DFT results

## MoO3·H2O in Cc
r2SCAN+rVV10 results
remark: without LO-TO splitting
ω_max(Γ): 3419 cm-1

## InSb2S4Cl in C2/m, no. 12
r2SCAN+rVV10, averaged at 300 K results
direction-averaged hole mass: 1.30 mₑ

## Na7InS3 in I4/mmm, no. 139
r2SCAN+rVV10 results
total magnetic moment per atom: 0.00 μB per atom

## ThMnRh2 in Fm-3m, no. 225
r2SCAN results
rms electron velocity at the Fermi level: 5.11 10⁵ m/s
majority-spin plasma frequency squared minus minority-spin plasma frequency squared: -0.7 eV²

## La6YTh in P3m1
anisotropic Eliashberg theory in PBEsol results
T_c (aniso. Eliashberg): 8.6 K

## LaSe2 in P21/c, no. 14
r2SCAN results
total magnetic moment per atom: 0.00 μB per atom

## Hg3In in Pm-3m, no. 221
PBEsol results
theoretical band gap: 0.00 eV

## Cs2LiCl3 in Cmcm, no. 63
r2SCAN+rVV10 results
V/N: 30.6 Å³ per atom

## Pr2ScRhO6 in P21/c, no. 14
r2SCAN results
V/N: 12.7 Å³ per atom

## cubic NaTaO3
r2SCAN+rVV10 results
V/N: 12.2 Å³ per atom
experimental value: volume 12.15 Å³/atom (diffraction)

## CuPt-ordered InGaP2 in R3m
r2SCAN with independent particles and HSE06's gap, where absorption reaches 1 per μm results
absorption onset (α = 1 μm⁻¹): 1.65 eV

## Ba2SbO4 in C2/m, no. 12, gap: HSE06, wavelength: 589, thickness: 500
an independent-particle absorption spectrum (r2SCAN, shifted to HSE06's gap) results
theoretical optical absorption edge minus bandgap: 0.74 eV
refractive index at 589 nm: 2.44
birefringence at 589 nm: 0.403

## Ba2CdZn in Fm-3m, no. 225
PBEsol results
electron-phonon-coupling-weighted log-average phonon energy: 7.4 meV
defect-free London length λ_L: 50 nm
coherence length ξ of the defect-free superconductor: 1062 nm
λ × mean-squared phonon energy: 34 meV²
clean-limit depairing current density: 4 MA/cm²

## HfNI in Pmmn
r2SCAN results
electron effective mass: 0.45 mₑ

## ZrAg2Zn in Fm-3m, no. 225
r2SCAN results
V/N: 17.6 Å³ per atom

## NaRa in Pm-3m, no. 221
r2SCAN results
theoretical band gap: 0.00 eV